{"formula": "V4CrMo", "sg": "Cmmm", "xc": "PET-OMat-S (machine-learned potential)", "arithmetic mean of the Voigt and Reuss shear moduli [GPa]": 36.26, "polycrystalline Young's modulus (Hill) [GPa]": 102.4, "Poisson's ratio (Hill)": 0.412, "aggregate compressional wave velocity VP [km s⁻¹]": 5.793, "transverse elastic wave velocity in the polycrystal [km s⁻¹]": 2.241, "elastic Debye temperature θD [K]": 317.8}
{"formula": "TiMnSe8", "sg": "P422", "xc": "MACE-MPA-0 (machine-learned potential)", "remark": "without LO-TO splitting", "highest Γ-point phonon frequency [1/cm]": 230}
{"formula": "PbCd2S3", "sg": "P3m1", "xc": "MS0", "calculated Eg (direct) [eV]": 2.006}
{"formula": "ZrAu3", "sg": "Pmmn", "case": "+3% biaxial strain in the (010) plane", "xc": "MACE-MPA-0 (machine-learned potential)", "mean atomic volume [A^3/atom]": 19.0}
{"formula": "TiCo2IrSi5", "sg": "P3m1", "case": "-1% biaxial strain in the (0001) plane", "xc": "MS-PBEl", "electronic density of states near the Fermi level (within about 0.2 eV) [states/eV per atom]": 0.507, "energy relative to the unstrained structure [meV per atom]": 2.459, "average in-plane stress (σxx + σyy)/2 (tensile > 0) [GPa]": -2.364}
{"formula": "C2 Mg1 N4 Sn1", "sg": "R-3m, No. 166", "xc": "GW (G0W0 from r2SCAN)", "calculated band-gap energy [eV]": 3.11}
{"formula": "C8 Si5 Zr3", "sg": "P3m1, No. 156", "xc": "SevenNet-l3i5 (machine-learned potential)", "formation energy [eV atom⁻¹]": 0.01}
{"formula": "Al1 Ga4 N8 Sc1 Y2", "sg": "Amm2, No. 38", "case": "-1% uniaxial strain along [001]", "xc": "HLE16", "median optical transition energy [eV]": 6.597}
{"formula": "Ge1 O4 Si1", "sg": "P2_1/c, No. 14", "case": "on the lattice of TiGeO4", "xc": "SCAN", "hole effective mass (harmonic mean over directions) [m₀]": 1.449}
{"formula": "Ga1 H1 Si1 Sr1", "sg": "P3m1, No. 156", "case": "-2.4% biaxial strain in the (10-10) plane", "xc": "HSE06 hybrid DFT", "calculated band-gap energy [eV]": 0.79}
{"formula": "Be3 Hg1 S4", "sg": "P-43m, No. 215", "xc": "MS-PBEl", "mean atomic volume [A^3/atom]": 17.2}
{"formula": "Hf3 Rh4 Si4 Ti1", "sg": "Cm, No. 8", "xc": "r2SCAN meta-GGA", "electronic density of states near the Fermi level (within about 0.4 eV) [states/eV per atom]": 0.606, "energy relative to the Pm ordering [meV per atom]": 0.901}
{"formula": "Co4 Ni1 Ru1", "sg": "P-6m2, No. 187", "xc": "MS-B86bl", "total magnetic moment per atom [μ_B/atom]": 1.20}
{"formula": "Co2 Mn1 Pt3", "sg": "Pm, No. 6", "case": "on the lattice of MnFe3Co2", "xc": "DFT (PBEsol)", "mean nearest-neighbour (NN) spacing [Å]": 2.394, "mean distance d_avg of the 8 nearest atoms from the Pt site [Å]": 2.469}
{"formula": "C8H10N14O4", "sg": "P-1, No. 2", "case": "-2% biaxial strain in the (001) plane", "xc": "PET-OMat-S+D3(BJ) (machine-learned potential)", "mean atomic volume [A^3/atom]": 9.8, "measured": "unstrained C8H10N14O4 (P-1): volume = 9.96 Å³/atom (150 K, diffraction)"}
{"formula": "Br6 Cs2 K1 Mo1", "sg": "Fm-3m, No. 225", "xc": "optPBE-vdW", "hole effective mass (harmonic mean over directions) [m₀]": 2.825, "arithmetic mean of the Voigt and Reuss shear moduli [GPa]": 8.65, "polycrystalline Young's modulus (Hill) [GPa]": 22.33, "elastic modulus C11 [GPa]": 41.74, "elastic modulus C12 [GPa]": 5.77, "elastic modulus C44 [GPa]": 5.05}
{"formula": "KCrTeO6", "sg": "P312", "case": "at 5 GPa", "xc": "HSE06 hybrid DFT", "a-axis lattice constant [Å]": 5.040, "lattice parameter c [Å]": 5.523, "calculated density [g/cm³]": 4.302, "mean nearest-neighbour (NN) spacing [Å]": 1.938, "mean distance d_avg of the 6 nearest atoms from the K site [Å]": 2.639}
{"formula": "K1 Lu1 Te2", "sg": "P6_3/mmc, No. 194", "xc": "CAM-B3LYP+SOC", "lowest optical-branch frequency at the BZ center (negative for an imaginary mode) [1/cm]": 23.50}
{"formula": "Pt2Ti3Al5", "sg": "P4/mmm", "xc": "DFT (PBEsol)", "electronic density of states near the Fermi level (within about 0.2 eV) [states/eV per atom]": 0.464}
{"formula": "Ca1 O3 Se1", "sg": "P2_1/c, No. 14", "case": "+1.5% biaxial strain in the (010) plane, other dimensions held", "xc": "HSE06 hybrid DFT", "calculated Eg (direct) [eV]": 6.000}
{"formula": "Ge7 Si3", "sg": "I-4m2, No. 119", "xc": "PET-OMat-S (machine-learned potential)", "mean atomic volume [A^3/atom]": 22.7}
{"formula": "O6 Sn1 Ta2", "sg": "C2/m, No. 12", "case": "-0.8% biaxial strain in the (001) plane", "xc": "HSE06 hybrid DFT", "calculated Eg (direct) [eV]": 3.674}
{"formula": "GdNi2P2", "sg": "I4/mmm", "case": "+0.8% uniaxial strain along [100]", "xc": "r2SCAN meta-GGA", "total magnetic moment per atom [μ_B/atom]": 1.39}
{"formula": "Li1 Na1 O6 Ta2", "sg": "R3, No. 146", "case": "R3 order with 50% unlike pairs", "xc": "HISS", "remark": "doubtful: it includes the strain energy of another functional's geometry", "E_rel (reference: R3 ordering, 100% unlike pairs) [meV per atom]": 167.5}